Q: What does DFT (PBEsol) give for Nb$_3$Al$_2$ [P4/mbm, tetragonal] (at a pressure of 20 GPa)?
A: The density of states within about 0.2 eV of the Fermi energy is 0.363 states/eV per atom.

Q: What does OFR2 give for ZnIn$_2$ [Fm-3m, cubic]?
A: The density of states within about 0.2 eV of the Fermi energy is 0.358 states/eV per atom.

Q: What does DFT (PBEsol) give for In$_4$GaP$_4$Bi [R3m, rhombohedral] (biaxially strained by -2% in the (0001) plane)?
A: The density of states within about 0.2 eV of the Fermi energy is 0.175 states/eV per atom, the strain energy E$_s$ is 6.877 meV per atom and the average in-plane normal stress (+ tensile, − compressive) is -2.196 GPa.

Task: estimate the DFT-LDA result for In$_3$As$_2$Sb [P-3m1, trigonal].
Answer: density of states within about 0.2 eV of the Fermi energy 0.497 states/eV per atom

Q: What does r²SCAN-L give for cubic Mn$_3$Ga [Fm-3m, cubic] (biaxially strained by +1% in the (111) plane)?
A: The density of states within about 0.2 eV of the Fermi energy is 0.651 states/eV per atom, the average band velocity magnitude at E$_F$ is 2.183 10⁵ m/s and the maximum site-projected spin moment is 3.126 μ_B.
When unstrained Mn3Ga (I4/mmm) is measured, the ordered moment is 2 μB (powder, for Mn, neutron diffraction).

Task: estimate the mTASK result for CaNiN [P4/mmm, tetragonal] (ε = +1.6% along [001], all other strain components zero).
Answer: density of states within about 0.2 eV of the Fermi energy 0.465 states/eV per atom and average band velocity magnitude at E$_F$ 5.005 10⁵ m/s

Q: What does mBEEF give for RhNi$_3$Al$_4$ [P4/mmm, tetragonal]?
A: The density of states within about 0.2 eV of the Fermi energy is 0.482 states/eV per atom.

Q: What does HSE06 hybrid DFT give for Rh (biaxially strained by +1% in the (110) plane)?
A: The density of states within about 0.2 eV of the Fermi energy is 0.894 states/eV per atom, the average band velocity magnitude at E$_F$ is 7.950 10⁵ m/s, the strain energy E$_s$ is 4.881 meV per atom and the average in-plane normal stress (+ tensile, − compressive) is 5.742 GPa.

Q: What does rev-vdW-DF2 give for Hf$_2$S$_2$SeTe [Cm, monoclinic] (at a pressure of 4 GPa)?
A: The density of states within about 0.2 eV of the Fermi energy is 0.127 states/eV per atom.

Q: What does DFT (PBEsol) give for V$_2$Os [P-3m1, trigonal]?
A: The density of states within about 0.2 eV of the Fermi energy is 0.635 states/eV per atom and the average band velocity magnitude at E$_F$ is 4.867 10⁵ m/s.

Task: estimate the PBEsol+SOC result for Mn2PbAl [P4/mmm] (on the lattice of Mn2GaAl).
Answer: density of states within about 0.2 eV of the Fermi energy 0.921 states/eV per atom, maximum site-projected spin moment 1.263 μ_B and largest orbital moment magnitude on any atom 0.023 μ_B

Task: estimate the r²SCAN+rVV10 result for LiYbAu2P2 [P-3m1] (on the lattice of LiYbCu2P2).
Answer: density of states within about 0.2 eV of the Fermi energy 0.509 states/eV per atom

Q: What does HSEsol give for Au$_2$Ag$_2$In [C2/c, monoclinic]?
A: The density of states within about 0.2 eV of the Fermi energy is 0.268 states/eV per atom.

Task: estimate the mBEEF result for HfCo5 [F-43m].
Answer: density of states within about 0.2 eV of the Fermi energy 0.960 states/eV per atom, electron spin polarization in an energy window around E$_F$ -60.89 % and maximum site-projected spin moment 1.887 μ_B

Q: What does r²SCAN-L give for Pt$_6$AgAu [P4/mmm, tetragonal]?
A: The density of states within about 0.2 eV of the Fermi energy is 0.959 states/eV per atom.

Q: What does MS0 give for YAu$_2$Sn$_2$ [P4/nmm, tetragonal]?
A: The density of states within about 0.2 eV of the Fermi energy is 0.287 states/eV per atom.